DFT (PBEsol) run on lanthanum gadolinium oxide in P2/c (remark: doubtful) finished: mean electron effective mass = 3.78 electron masses
MACE-MPA-0+D3(BJ) (machine-learned potential) run on CBrAs in R3m finished: formation energy = 1.0 eV per atom
DFT (r2SCAN) run on lanthanum rhodium silicide La3Rh4Si4 in Immm finished: volume = 20 Å³ per atom
vdW-DF-C09 run on mercury zinc telluride Hg4ZnTe5 in R-3m finished: formation energy = -0.1 eV per atom
SevenNet-0 (machine-learned potential) run on Pb2NbO4 in I4/mmm (remark: without LO-TO splitting) finished: highest zone-center phonon frequency = 432 cm⁻¹
DFT (PBEsol) run on intermetallic AuAg in Pm-3m finished: volume = 17 Å³ per atom
MACE-MPA-0 (machine-learned potential) run on intermetallic Ni8AuAgSn2 in P3m1 finished: volume = 14 Å³ per atom
MS-B86bl run on intermetallic Hf2TaVCr8 in P-4m2 finished: volume = 14 Å³ per atom
DFT-LDA run on Ir2SnB2 in I4/mmm finished: volume = 13 Å³ per atom
hybrid DFT (HSE06) run on Sc2CS in R-3m (remark: doubtful) finished: calculated smallest direct gap = 1.140 eV
PET-OMat-S (machine-learned potential) run on intermetallic NbCu4 in R-3m finished: volume = 13 Å³ per atom
TPSS run on Sn3Ta2S3Se7 in P3m1 finished: density of states within about 0.4 eV of the Fermi level = 0.293 states/eV per atom
DFT (PBEsol) run on intermetallic Ni2Ag2Sn3 in Amm2 finished: volume = 19 Å³ per atom
MGGAC run on L21 GaMnCo2 finished: net magnetic moment = 1.1 μB per atom [experiment: saturation moment per atom 1 μB (L21 full Heusler, single crystal, SQUID magnetometry)]
SevenNet-0 (machine-learned potential) run on W4Mn3 in R-3m finished: shear modulus (Hill average) = 28.90 GPa, Young's modulus (Hill average) = 83.19 GPa, elastic constant C11 = 273.2 GPa, elastic constant C12 = 209.6 GPa, elastic constant C13 = 190.5 GPa, elastic constant C33 = 325.7 GPa
DFT (r2SCAN) run on Na2PtC6N6 in P-31m, +1% biaxial strain in the (0001) plane finished: mean electron effective mass = 3.48 electron masses
SCAN run on thallium gallium fluoride TlGaF6 in R-3 (remark: doubtful) finished: hole mass (harmonic mean over directions) = 2.823 m_e
PBEsol+DMFT run on Cr6AgSe8 in R-3, on the lattice of Mo6AgSe8 finished: largest lasting moment of a d shell in the paramagnet = 0.420 μB, largest instantaneous moment of a d shell = 2.003 μB, mass enhancement of the quasiparticles = 1.454
DFT (r2SCAN) run on intermetallic SrCa3Ag4 in P3m1 finished: bulk modulus = 26 GPa
DFT (r2SCAN) run on Ca3SrPo4 in Pm-3m, +0.5% biaxial strain in the (110) plane finished: onset of strong absorption (10 per μm) = 2.813 eV, reflectance at 589 nm = 24.33 %, refractive index at 589 nm = 2.947, extinction coefficient at 589 nm = 0.002, refractive index at 193 nm = 1.344, extinction coefficient at 193 nm = 2.410
DFT (r2SCAN) run on zirconium triselenide, free-standing 2D crystal, +4.8% biaxial strain in its plane finished: mean distance to the nearest neighbour = 2.552 Å, height between the outermost atoms = 6.010 Å, shortest distance from Zr to its first shell of neighbours = 2.762 Å, longest distance from Zr to its first shell of neighbours = 3.016 Å
DFT (PBEsol) run on copper indium tin oxide CuInSn2O6 in R3, -1% uniaxial strain along [11-20] finished: volume = 12 Å³ per atom
rev-vdW-DF2 run on HfWS2Te2 in P-3m1 finished: calculated band gap = 0.0 eV
r2SCAN+D3(BJ) run on hafnium zirconium titanium telluride HfZr2TiTe8 in P2/m finished: density = 6.647 g/cm³, mean distance to the nearest neighbour = 2.851 Å, lattice constant a = 6.799 Å, lattice constant b = 3.932 Å, lattice constant c = 13.36 Å, β of the conventional cell = 90.06 °